Simulation summary

PdNiSi (P31m), Fe substituting for Ni, 1 in 9 by PBE → unit-cell parameter a 6.129 Å, cell length c 3.555 Å, average nearest-neighbor distance at the 4-coordinate dopant site 2.331 Å, lattice volume change on a per-atom basis 0.325 %
rhombohedral In2SeS (R3m, no. 160), Cl_Se, 1 in 7 by PBE+D3(BJ) → unit-cell parameter a 3.955 Å, cell length c 24.54 Å, average nearest-neighbor distance at the 3-coordinate dopant site 2.712 Å, lattice volume change on a per-atom basis -0.578 %
4H-BaMnO3 by PBEsol (remark: not the ground state) → unit-cell parameter a 5.616 Å, cell length c 9.183 Å [experimental value: a = 5.669, c = 9.375 Å (β, hexagonal, X-ray diffraction)]
TiZrNTe2, vanadium replacing Zr in a sheet, 1 in 7 by PBEsol → unit-cell parameter a 3.347 Å, thickness excluding van der Waals radii 6.380 Å, average nearest-neighbor distance at the 3-coordinate dopant site 2.132 Å, areal strain based on area per atom -0.883 %
rock-salt PbTe, Bi_Pb, 1 in 16 by r2SCAN → unit-cell parameter a 6.532 Å, average nearest-neighbor distance at the 6-coordinate dopant site 3.217 Å, lattice volume change on a per-atom basis -0.241 %
cubic Ni2GeO4 (Fd-3m, no. 227), Sb_Ge, 1 in 4 by PBEsol → unit-cell parameter a 8.293 Å, average nearest-neighbor distance at the 4-coordinate dopant site 2.007 Å, lattice volume change on a per-atom basis 3.466 %
Hf2ZrTi2N5 (Imm2) by r2SCAN → unit-cell parameter a 3.138 Å, unit-cell parameter b 4.440 Å, cell length c 15.68 Å
monoclinic HfZr2TiO8 (P2, no. 3), N_O (site 2 of 4), 1 in 32 by r2SCAN → unit-cell parameter a 5.592 Å, unit-cell parameter b 5.597 Å, cell length c 5.905 Å, average nearest-neighbor distance at the 3-coordinate dopant site 2.093 Å, lattice volume change on a per-atom basis 0.451 %
trigonal Au2CuSn3 (P-31m, no. 162), Ga_Au (site 1 of 3), 8.33% Ga by PBE → unit-cell parameter a 7.561 Å, cell length c 5.432 Å, average nearest-neighbor distance at the 8-coordinate dopant site 2.840 Å, lattice volume change on a per-atom basis 0.473 %
W3MoGeSi7 (Cm) by PBEsol → unit-cell parameter a 12.45 Å, unit-cell parameter b 3.214 Å, cell length c 8.493 Å
orthorhombic MgCuP (Pnma, no. 62) by PBEsol → unit-cell parameter a 6.461 Å, unit-cell parameter b 3.816 Å, cell length c 7.034 Å, crystal density 4.551 g/cm^3, mean NN distance 2.446 Å, shortest nearest-neighbor distance 2.379 Å [experimental value: a = 6.538, b = 3.839, c = 7.175 Å (powder XRD, on the paper's own axes)]
trigonal In3GaN4 (P3m1, no. 156), O_N (site 2 of 4), 1 in 16 by PBEsol → unit-cell parameter a 3.447 Å, cell length c 11.26 Å, average nearest-neighbor distance at the 4-coordinate dopant site 2.191 Å, lattice volume change on a per-atom basis 0.676 %
KO3Cl phase II (R3m) by r2SCAN → unit-cell parameter a 5.743 Å, cell length c 8.507 Å, crystal density 2.513 g/cm^3, mean NN distance 1.769 Å, shortest nearest-neighbor distance 1.496 Å [experimental value: KO3Cl (monoclinic, P21/m): density 2.32 g/cm³ (specific gravity)]
LaCoCuSi2 (I-4m2), Ni substituting for Co, 1 in 5 by PBEsol → unit-cell parameter a 4.083 Å, cell length c 9.688 Å, average nearest-neighbor distance at the 4-coordinate dopant site 2.366 Å, lattice volume change on a per-atom basis 0.101 %
cubic Ba2ZrSnO6 (Fm-3m, no. 225), Nb_Sn, 1 in 4 by r2SCAN → unit-cell parameter a 8.329 Å, average nearest-neighbor distance at the 6-coordinate dopant site 2.051 Å, lattice volume change on a per-atom basis -0.100 %
rhombohedral Nb2CAl (R-3m, no. 166) by r2SCAN → unit-cell parameter a 3.114 Å, cell length c 21.14 Å
rhombohedral SnBiSbTe4 (R3m, no. 160) by rev-vdW-DF2 → unit-cell parameter a 4.404 Å, cell length c 41.68 Å
orthorhombic SnSi3O8 (Immm, no. 71) by r2SCAN → unit-cell parameter a 5.635 Å, unit-cell parameter b 6.039 Å, cell length c 6.246 Å
rhombohedral Al5BN6 (R3, no. 146), Si_B, 1 in 4 by r2SCAN → unit-cell parameter a 5.256 Å, cell length c 14.68 Å, average nearest-neighbor distance at the 4-coordinate dopant site 1.771 Å, lattice volume change on a per-atom basis 2.013 %
monoclinic HfZrP2Cl2 (Pm, no. 6) by PBE+D3(BJ) → unit-cell parameter a 5.927 Å, unit-cell parameter b 3.648 Å, cell length c 6.320 Å, crystal density 4.893 g/cm^3, mean NN distance 2.555 Å, conventional unit-cell parameter β 90.00 °
layered perovskite Sr2RuO4 by PBE → unit-cell parameter a 3.881 Å, cell length c 12.88 Å, crystal density 5.824 g/cm^3, mean NN distance 2.129 Å, average distance between Ru and its 6 nearest neighbours 1.992 Å [experimental value: a = 3.87, c = 12.74 Å, density 5.911 g/cm³ (K2NiF4 type)]
trigonal MgZn5O6 (P31m, no. 157) by PBEsol → unit-cell parameter a 5.607 Å, cell length c 5.200 Å
α-Bi2Se3 by PBE+D3(BJ) → unit-cell parameter a 4.141 Å, cell length c 28.38 Å, crystal density 7.741 g/cm^3, mean NN distance 2.903 Å, mean layer spacing 9.459 Å [experimental value: a = 4.143, c = 28.676 Å (tetradymite, 298 K), density 7.5 g/cm³ (hexagonal, 298 K)]
cubic HfMoCo4 (F-43m, no. 216) by PBEsol → unit-cell parameter a 6.643 Å